LDA gives CsScTe<sub>2</sub> (Ama2) a conduction-band effective mass of 1.83 m_e.

HSE06 gives Lu2B2O4SeS (Cm) a theoretical minimum direct band gap of 4.309 eV.

r2SCAN predicts that BaSrSnO<sub>4</sub> (Cmcm) has a cell volume per atom of 15.7 Å³/atom.

LAK predicts that TaSi (Cmcm) (remark: doubtful) has an average Fermi velocity of 6.300 10⁵ m/s.

HSE06 predicts that SrMgCu<sub>2</sub>Ag<sub>2</sub> (P-3m1) has a DOS within ~0.2 eV of E<sub>F</sub> of 0.328 states/eV per atom, an arithmetic mean of the Voigt and Reuss shear moduli of 16.51 GPa, an E<sub>VRH</sub> of 44.59 GPa, a second-order elastic constant C<sub>11</sub> of 86.61 GPa, a second-order elastic constant C<sub>12</sub> of 62.10 GPa and a second-order elastic constant C<sub>13</sub> of 23.08 GPa.

HSE06 predicts that Pb2Sn2SeS2Te (Cm) has a maximum phonon frequency at Γ (simulation cell) of 195.7 cm^-1 and an energy relative to the composition-weighted average of Pb<sub>2</sub>Sn<sub>2</sub>S<sub>3</sub>Te and Pb<sub>2</sub>Sn<sub>2</sub>Se<sub>3</sub>Te in their Cm forms of -1.044 meV atom⁻¹.

PBEsol gives SrAlPt<sub>2</sub>Sn (I-4m2) a basal-plane resistivity scaling figure of merit (ρ<sub>0λ</sub>) of 9.761 10⁻¹⁶ Ω m², a (ρλ)_c of 20.76 10⁻¹⁶ Ω m², a ν<sub>H</sub> of 0.371, a longitudinal sound speed in the polycrystalline material of 3.779 km s⁻¹, a polycrystalline transverse sound velocity of 1.713 km s⁻¹ and a θ<sub>D</sub> from elastic constants of 207.8 K.

r2SCAN predicts that 6H-SiC (P6<sub>3</sub>mc) (+1.6% biaxial strain in the (0001) plane) has a total energy per atom referenced to zero strain of 9.832 meV atom⁻¹ and a half-trace of the in-plane stress tensor (compression negative) of 9.332 GPa.

PET-OMat-S (machine-learned potential) gives NbRh<sub>3</sub> (Pm-3m) a cell volume per atom of 14.8 Å³/atom. In the lab, it shows a volume of 14.34 Å³/atom (diffraction).

rVV10 predicts that TaGaSCl<sub>4</sub> (C2) has a bulk elastic modulus of 19 GPa.

BEEF-vdW gives FeAs<sub>2</sub> (Pnnm) a formation enthalpy of -0.19 eV atom⁻¹. Experimentally, it has a formation enthalpy of -44 kJ/mol (orthorhombic).

HSE06 gives CaCdSn<sub>3</sub>O<sub>8</sub> (Cm) a theoretical minimum direct band gap of 3.744 eV.